First-principles data

A (001)-oriented surface of Cu<sub>4</sub>MnSe<sub>4</sub> (I-42m, tetragonal) (slab thickness = 16.7 Å) was studied in r2SCAN, where its E<sub>vac</sub> − E<sub>F</sub> equals 4.56 eV.

CoFe<sub>4</sub>Pt<sub>3</sub> (I4/mmm, tetragonal) was studied in HSE06, where its theoretical VBM–CBM gap equals 0.00 eV.

Within optB88-vdW, Al<sub>4</sub>PtRu<sub>3</sub> (Pmmm, orthorhombic) is found to have a mean density of states in a window of roughly ±0.4 eV centred on E<sub>F</sub> of 0.520 states/eV per atom.

Within PBEsol+D3(BJ), Ga replacing Zn (Ga<sub>Zn</sub>) (site 1 of 2) in Cd<sub>4</sub>STe<sub>5</sub>Zn<sub>2</sub> (P1, triclinic) (1 in every 6 substituted) (remark: doubtful: it includes the strain energy of another functional's geometry) is found to have a substitutional energy of 0.57 eV.

A neutral Ar interstitial in AlAsSe3 (C2/m) (30-atom cell) was studied in DD-RSH-CAM, where its theoretical largest eigenvalue gap in the neighborhood of the Fermi level equals 1.804 eV and its theoretical energy gap between occupied and unoccupied states equals 1.804 eV.

Within PET-OMat-S (machine-learned potential), GaNi<sub>3</sub>Y<sub>4</sub> (Pmm2, orthorhombic) is found to have an isotropic shear modulus μ (Hill approximation) of 18.02 GPa, an E<sub>VRH</sub> of 49.86 GPa, a frequency of the highest optical mode at Γ in the computed cell of 201.0 1/cm, a polycrystalline Poisson's ratio ν (Hill average) of 0.383, an aggregate compressional wave velocity V<sub>P</sub> of 4.008 km s⁻¹ and a shear sound speed (polycrystalline) of 1.743 km s⁻¹.

Within r2SCAN, MgCN2 (R-3m) is found to have a cell parameter a of 3.255 angstrom and a c-axis lattice parameter of 14.13 angstrom. As measured, MgCN2 (R-3m) has a = 3.273, c = 14.128 Å (powder X-ray diffraction).

AuC<sub>3</sub>Ta<sub>4</sub> (P6<sub>3</sub>/mmc, hexagonal) was studied in HSE06, where its mean density of states in a window of roughly ±0.4 eV centred on E<sub>F</sub> equals 0.325 states/eV per atom, its isotropic shear modulus μ (Hill approximation) equals 130.6 GPa, its E<sub>VRH</sub> equals 338.0 GPa, its elastic constant C<sub>11</sub> equals 500.9 GPa, its elastic constant C<sub>12</sub> equals 167.4 GPa and its elastic constant C<sub>13</sub> equals 177.0 GPa.

A (11-20) slab of AlCV<sub>2</sub> (~7 Å thick, indexed on the ordered crystal's axes, outermost Al replaced by Sn) was studied in r2SCAN, where its E<sub>vac</sub> − E<sub>F</sub> equals 3.87 eV.

Within HSE06, the (11-20) surface of PbVAsO6 (P312) (5.0 Å film) is found to have a γ<sub>surf</sub> of 0.11 J/m2.

A (010)-oriented surface of Bi<sub>2</sub>F<sub>8</sub>Zn (C2/m, monoclinic) (slab thickness = 11.0 Å) was studied in r2SCAN+D3(BJ), where its ionization potential (IP) equals 7.80 eV.

Sr5Ag2In (Fmmm) was studied in r2SCAN, where its cell parameter a equals 12.14 angstrom, its b-axis length equals 12.16 angstrom and its c-axis lattice parameter equals 15.92 angstrom.

Within HSEsol, Ge substituting for Ga (8-fold site) in Au8Ga3Sn2 (C2/m) (1 in 6) is found to have a mean density of states in a window of roughly ±0.4 eV centred on E<sub>F</sub> of 0.249 states/eV per atom.

As<sub>2</sub>CdLa<sub>2</sub>O<sub>2</sub>Zn (P-4m2, tetragonal) was studied in r2SCANh+SOC, where its theoretical largest eigenvalue gap in the neighborhood of the Fermi level equals 1.664 eV and its theoretical energy gap between occupied and unoccupied states equals 1.664 eV.

Within PBEsol, Ce<sub>4</sub>CuIn<sub>2</sub>Pt<sub>3</sub> (Amm2, orthorhombic) is found to have a volume per atom of 22.0 Å³/atom.

A (10-10)-oriented surface of Al<sub>3</sub>Ca<sub>3</sub>PtSn<sub>2</sub> (P-62m, hexagonal) (slab thickness = 6.3 Å) was studied in r2SCAN+SOC (remark: doubtful), where its mean density of states in a window of roughly ±0.2 eV centred on E<sub>F</sub> equals 0.720 states/eV per atom.

The (001) surface of Pd7Cu4In (P-1) (19.8 Å film) was studied in HSE06, where its mean density of states in a window of roughly ±0.2 eV centred on E<sub>F</sub> equals 0.250 states/eV per atom.

Within r2SCAN+D3(BJ), a (001)-oriented surface of Ag<sub>4</sub>Au<sub>4</sub>Pd (I4/mmm, tetragonal) (slab thickness = 8.0 Å) (remark: doubtful: the k-mesh, or the interpolation on it, may be too coarse) is found to have a mean density of states in a window of roughly ±0.2 eV centred on E<sub>F</sub> of 0.292 states/eV per atom.

Within MACE-MPA-0+D3(BJ) (machine-learned potential), NaLi5O6 (R32) (remark: doubtful: the cell and its end members may not have kept one structure) is found to have an energy relative to the composition-weighted average of LiO and NaO in their P-6m2 forms of 54.42 meV atom⁻¹.

A neutral vacancy on the Ge sublattice (V<sub>Ge</sub>) (site 6 of 10) in CGe<sub>10</sub>Si<sub>5</sub> (Pm, monoclinic) (supercell of 64 atoms) was studied in GFN1-xTB (tight binding), where its mean density of states in a window of roughly ±0.4 eV centred on E<sub>F</sub> equals 0.191 states/eV per atom.

Within PBEsol, a (010)-oriented surface of MoV<sub>3</sub> (Cmcm, orthorhombic) (slab thickness = 8.4 Å) is found to have an E<sub>vac</sub> − E<sub>F</sub> of 4.73 eV.

A neutral Si-on-Mg antisite (Si<sub>Mg</sub>) in Mg<sub>6</sub>O<sub>8</sub>Si (Fm-3m, cubic) (60-atom cell, chemical potentials of the pure elements) was studied in r2SCAN (remark: doubtful), where its defect formation enthalpy ΔH<sub>f</sub> equals 6.46 eV.

Within HSE06, a neutral P-on-In antisite (P<sub>In</sub>) in Al<sub>2</sub>GaInP<sub>4</sub> (P222<sub>1</sub>, orthorhombic) (supercell of 32 atoms) is found to have a theoretical largest eigenvalue gap in the neighborhood of the Fermi level of 0.611 eV and a theoretical energy gap between occupied and unoccupied states of 0.000 eV.

A neutral vacancy on the Ga sublattice (V<sub>Ga</sub>) in BiGa<sub>2</sub>O<sub>8</sub>Sb (Cmmm, orthorhombic) (48-atom cell, chemical potentials of the pure elements) was studied in SevenNet-l3i5+D3(BJ) (machine-learned potential), where its defect formation enthalpy ΔH<sub>f</sub> equals 9.54 eV.